Ag<sub>3</sub>AsO<sub>4</sub> in P-43n / HSE06 / calculated band gap 1.25 eV; vs measured: band gap 1.6 eV (powder)
BiScB2S6 in R-3 / r2SCAN+rVV10 / net magnetic moment 0.00 μB/atom
Ti2ZnC in R-3m / r2SCAN / phonon-limited resistivity at 300 K along the best direction in r2SCAN 29.57 μΩ cm / ratio of the highest to the lowest resistivity by direction in r2SCAN 2.03 / phonon-limited resistivity at 77 K by Ziman's formula in r2SCAN 5.33 μΩ cm / rise of the phonon-limited resistivity with temperature at 300 K in r2SCAN 0.391 % per K / Drude lifetime of the electrons at 300 K in r2SCAN 10.3 fs / plasma energy in r2SCAN 3.66 eV
Tl<sub>2</sub>AgScF<sub>6</sub> in Fm-3m / r2SCAN+rVV10 / density 6.72 g/cm³ / energy above competing phases 15 meV/atom / cohesive energy 4.47 eV/atom
CuPaCl<sub>6</sub> in R-3 / Slack's formula on r2SCAN's elastic constants / lattice thermal conductivity at 300 K by Slack's formula 1.1 W/(m K)
CaIrO3-type Al2O3 in Cmcm / r2SCAN / net magnetic moment 0.00 μB/atom
RbBiTeS in R3m / HSE06 / calculated band gap 2.01 eV
lanarkite (Pb<sub>2</sub>O(SO<sub>4</sub>)) / HSE06 / calculated least direct gap 4.50 eV